- Fe2Co2N (space group P4/mmm): DFT-PBE volume 11 Å³/atom
- Cs2PbSnBr6 (space group Fm-3m), [001] axis strained uniaxially by +1.6%: revTPSS mean electron effective mass 0.19 m_e
- HfO2 (space group P4_2/mnm), lattice fixed to that of IrO2: DFT-PBEsol mean distance to the nearest neighbour 1.947 Å, mean distance from the Hf site to its 6 nearest neighbours 1.983 Å
- SnSc2Te4, freestanding sheet: DFT-PBE electron affinity 4.5 eV
- ThB6 (space group Pm-3m), ε_biax = +0.8% in the (001) plane: MACE-MPA-0 (machine-learned potential) volume 10 Å³/atom; vs experimental value: unstrained ThB6 (Pm-3m): volume 9.80 Å³/atom (diffraction)
- cubic perovskite CaMnO3, under an applied pressure of 7.5 GPa: DFT-r2SCAN largest spin moment on one atom 2.619 μB; vs experimental value: CaMnO3 (orthorhombic perovskite, Pnma) at ambient pressure: ordered moment 2.75 μB (for Mn)
- Nb2CAs MAX phase (space group P6_3/mmc), ε_biax = +1.2% in the (0001) plane: PET-OMat-S (machine-learned potential) energy relative to the unstrained cell 4.515 meV/atom, mean in-plane stress, positive in tension 4.161 GPa
- WReS3Te, freestanding sheet: WC calculated band gap 0.0 eV
- 10H-SiC (space group P3m1), +2.4% biaxial strain in the (0001) plane: DFT-PBEsol volume 11 Å³/atom; vs experimental value: unstrained SiC (P3m1): volume 10.34 Å³/atom (diffraction)
- Al2SeS (space group P3m1), P3m1 order with 33% unlike pairs: PBE+D3(BJ) energy relative to the P-6m2 order with 33% unlike pairs 0.124 meV/atom
- Ba2InReO6 (space group Fm-3m): LAK calculated band gap 0.0 eV
- HfZrCN (space group P3m1): optB88-vdW elastic constant C13 96.47 GPa, elastic constant C33 548.6 GPa, elastic constant C44 113.5 GPa, Poisson's ratio (Hill average) 0.245, longitudinal speed of sound in a polycrystal 6.646 km/s, transverse speed of sound in a polycrystal 3.862 km/s
- ordered W0.75Mo0.25S0.5Se1.5 (space group Pm): DFT-HSE06 calculated band gap 1.3 eV
- TeSnO4 (space group Cmmm): LDA+U calculated smallest direct gap 1.760 eV
- Hf3WSi8 (space group Amm2), lattice fixed to that of Ti3WSi8: DFT-r2SCAN mean distance to the nearest neighbour 2.476 Å, mean distance from the Hf site to its 10 nearest neighbours 2.661 Å
- Ag2S (space group Cmcm), -1.2% biaxial strain in the (100) plane: DFT-PBEsol lowest optical phonon at the zone centre (negative if imaginary) 37.41 cm⁻¹
- MgO (space group P4/nmm): r2SCAN+rVV10 (remark: doubtful: the result may have an error that comes from the set-up or the analysis) lowest optical phonon at the zone centre (negative if imaginary) 325.3 cm⁻¹
- TiCu (space group R-3m): EAM (force field) (remark: doubtful: it relaxed to a cell whose proportions differ from the given one's by over 8%) shear modulus (Hill average) 29.02 GPa, Young's modulus (Hill average) 78.65 GPa, elastic constant C11 159.9 GPa, elastic constant C12 71.08 GPa, elastic constant C13 51.76 GPa, elastic constant C33 147.3 GPa; vs experimental value: TiCu (amorphous): Young's modulus 98.1 GPa
- Ni6BSn2 (space group P-62m): DFT-PBEsol density 9.136 g/cm³, mean distance to the nearest neighbour 2.254 Å, lattice constant a 6.444 Å, lattice constant c 3.034 Å, mean distance from the Sn site to its 9 nearest neighbours 2.584 Å
- MnP-type VAs (space group Pnma): DFT-PBE volume 16 Å³/atom
- RuNiSi4 (space group R-3m): DFT-PBEsol volume 14 Å³/atom
- Fe4Co3Ni (space group Im-3m), [111] axis strained uniaxially by -2%: DFT-PBE lattice constant a 5.664 Å, density 8.390 g/cm³, mean distance to the nearest neighbour 2.412 Å, shortest distance from Fe to its first shell of neighbours 2.412 Å, longest distance from Fe to its first shell of neighbours 2.466 Å, mean transverse strain 0.474 %
- La2CoCuSb4 (space group P-4m2), ε_biax = +0.75% in the (001) plane: WC density of states within about 0.2 eV of the Fermi level 0.664 states/eV per atom, spin polarisation near the Fermi level -35.97 %
- Zn2SSe (space group P3m1): PBEsol+SOC (remark: doubtful: it includes the strain energy of another functional's geometry) formation energy -0.7 eV/atom